{"compound": "hexagonal InGaO₃", "system": "-0.75% axial strain in the [11-20] direction", "method": "r²SCAN", "static dielectric constant ε0": 11.7}
{"compound": "Si", "space_group": "Ia-3", "system": "+2.4% uniaxial strain along [111]", "method": "Stillinger-Weber (force field)", "mean atomic volume [Å³ per atom]": 17.8, "lab value": "unstrained Si (Ia-3): volume 18.26 Å³/atom (diffraction)"}